Simulation summary

Compound  Symmetry  System  Functional  Remark  Result  experimental value
TaNb5N6  P-6m2, No. 187  -  PW91  doubtful: it includes the strain energy of another functional's geometry  ΔE_f -1.17 eV per atom  -
gamma′-Ni3Al  -  -  DFT (PBEsol)  -  cell volume per atom 10.9 Å³ per atom  -
In2PSb  P3m1, No. 156  on the lattice of In2AsSb  WC  doubtful  density of states N(E) averaged over approximately E_F ± 0.2 eV 0.063 states/eV per atom  -
TiSe2  P-3m1, No. 164  on the lattice of HfSe2  LDA (VWN)+SOC  doubtful  density of states N(E) averaged over approximately E_F ± 0.2 eV 0.305 states/eV per atom  -
Al2InGa3As6  P31m, No. 157  -0.8% biaxial strain in the (0001) plane  DFT (PBEsol)  without LO-TO splitting  highest Γ-point phonon frequency 367 cm-1  -
ZrOS  P2_13, No. 198  -  r2SCAN meta-GGA  -  Hill-averaged shear modulus G_H 58.45 GPa; Young's modulus (Voigt–Reuss–Hill average) 154.3 GPa; elastic stiffness c11 216.8 GPa; elastic stiffness c12 105.8 GPa; elastic stiffness c44 60.47 GPa  -
ScPb2NbO6  Amm2, No. 38  -1% biaxial strain in the (100) plane  DFT (PBE)  -  maximum distance from Pb to its first-shell neighbors 2.476 Å; out-of-plane strain ε_⊥ for the (100) orientation 0.687 %  -
ZrTiH2  Pmmm, No. 47  -1% biaxial strain in the (010) plane  DFT (PBEsol)  -  computed VBM–CBM gap 0.00 eV  -
AgCd2FeO4  P2/m  -  DFT (PBE)  -  ΔE_f -0.85 eV per atom  -
α-GeSe  -  -2% biaxial strain in the (100) plane  GW (G₀W₀@PBEsol)  -  computed VBM–CBM gap 0.37 eV  unstrained GeSe (Pnma): band gap = 1.0 eV (single crystal, optical absorption)
HfGeO4  Pc, No. 7  -  WC  doubtful  harmonic average of the effective mass of holes over crystal directions 3.175 mₑ  -
InGaP2  P3m1, No. 156  -  BLYP+D3  -  cell volume per atom 24.3 Å³ per atom  -